With r2SCAN, we obtain for K3Ca2OsO6 in C2/m a volume of 15 Å³ per atom.
With r2SCAN+rVV10, we obtain for Ba3P2O in Pbam a volume of 27 Å³ per atom.
With r2SCAN, we obtain for Sc5CrRu6 in Immm a volume of 16 Å³ per atom.
With r2SCAN, we obtain for rubidium stannate in Cmcm a volume of 19 Å³ per atom.
With r2SCAN, we obtain for Fr4RbHg3F12 in Im-3m a volume of 21 Å³ per atom.
Calculations on Sr(OH)Cl·2H2O in P4/nmm with r2SCAN+rVV10 yield a volume of 10 Å³ per atom.
With r2SCAN, we obtain for Ba3YZr2O9 in P-3m1 a volume of 16 Å³ per atom.
With r2SCAN, we obtain for Mn2Ni9As in P4/mmm a volume of 11 Å³ per atom.
Calculations on skutterudite Rh2Ge3Se3 with r2SCAN yield a volume of 20 Å³ per atom.
Experiment gives CsCeP2S6 (P21/c) a volume of 26.08 Å³/atom (298 K, diffraction). With r2SCAN+rVV10, we obtain for CsCeP2S6 in P2_1/c a volume of 26 Å³ per atom.
With r2SCAN+rVV10, we obtain for TlAg3ZrTe4 in P-43m a volume of 34 Å³ per atom.
Calculations on CaZnSnAs2 in Cmc2_1 with r2SCAN yield a volume of 25 Å³ per atom.
With r2SCAN, we obtain for GaSbF6 in C2/m a volume of 15 Å³ per atom.
Calculations on TlCoNbS3 in P2_1/m with r2SCAN yield a volume of 21 Å³ per atom.
With r2SCAN+rVV10, we obtain for TlSrAsS4 in P21/m a volume of 26 Å³ per atom.
Calculations on Na3HoBr6 in R3 with r2SCAN+rVV10 yield a volume of 30 Å³ per atom.